Simulation summary

[VASP (PBEsol with hybrid band edges)] GaAs, doped with 10^18.5 cm⁻³ Be, grown at 850 °C with anion share 0.75: log10 p (cm^-3) = 18.50, acceptor level measured from the valence-band edge = 0.0202 eV, log₁₀ solid solubility (cm⁻³) = 20.24, dopant supersaturation = -0.784 eV
[HSE06] cotunnite tantalum oxynitride: computed smallest direct gap = 3.40 eV; vs measured: TaON (C2/m): smallest direct gap = 2.59 eV (powder, optical)
[r²SCAN+U] Sr6Ni4Ga2O17 (C2): V/N = 12.8 Å^3/atom
[PBE] monoclinic AuPt (Pm, monoclinic): enthalpy of formation = 0.04 eV atom⁻¹
[DD-RSH-CAM with spin-orbit coupling] trigonal ordered Cd0.5Zn0.5Se0.5S0.5 (P3m1, trigonal): offset of the lowest direct gap above the band gap calculated with DD-RSH-CAM = 0.00 eV
[r²SCAN+rVV10] monoclinic cesium metaborate (C2, monoclinic), (0 0 1) facet: γ_surf = 0.19 J/m^2
[r²SCAN+U, scaled to measurement] orthorhombic AlInMgO4 (Imma, orthorhombic): r2SCAN+U photon energy of the ²E_g → ⁴A_2g line of tetravalent manganese = 1.88 eV
[HSE06] cubic Lu2CaO4 (Fd-3m, cubic): computed smallest direct gap = 5.53 eV
[r²SCAN+rVV10] CsCaPO4 (P63): V/N = 18.8 Å^3/atom
[r2SCAN] Lu2Ru2Al (Immm), (001) surface: γ_surf = 1.41 J/m^2
[r2SCAN] Ag2Au3S5 (C2/m): enthalpy of formation = -0.10 eV atom⁻¹
[r²SCAN+rVV10] orthorhombic Bi2MgBa2 (Ibam, orthorhombic): V/N = 39.1 Å^3/atom
[r²SCAN+rVV10] epsilon-tantalum nitride (P-62m, hexagonal): calculated density = 14.34 g/cc, formation energy with respect to competing phases = -112 meV atom⁻¹, cohesive energy = 8.00 eV atom⁻¹, density of states at the Fermi level = 0.08 per eV per atom; vs measured: density = 14.1 g/cm³ (hexagonal, directly measured, not X-ray density), cohesive energy = 7.8 eV per atom (hexagonal, atomization enthalpy at 298 K, thermochemical cycle)
[r²SCAN+D4] hexagonal titanium disulfide (P6_3mc, hexagonal): interlayer slip barrier per unit area = 0.93 meV/Å², sliding energy barrier (higher value if there are two interlayer gaps) = 0.93 meV/Å²
[r²SCAN+rVV10] cubic thorium monotelluride (Fm-3m, cubic): total magnetic moment per atom = 0.00 μB/atom
[r²SCAN+D4] TiTeSe (C2/m): enthalpy of formation = -1.07 eV atom⁻¹